First-principles data

EAM (force field) predicts that WPb₂ in No. 180 (remark: doubtful: it relaxed to a cell whose proportions differ from the given one's by over 8%) has a volume of 25.9 Å³ per atom. GGA-PBE predicts that MnBi in No. 194 has a volume of 23.0 Å³ per atom. As measured, MnBi (P63/mmc) has a volume of 24.50 Å³/atom (diffraction). GGA-PBEsol gives ordered Ge₀.₂₅Si₀.₇₅O₂ in No. 81 a volume of 15.2 Å³ per atom. GGA-PBEsol predicts that Mg₃STe₂ in No. 71 has a volume of 22.9 Å³ per atom.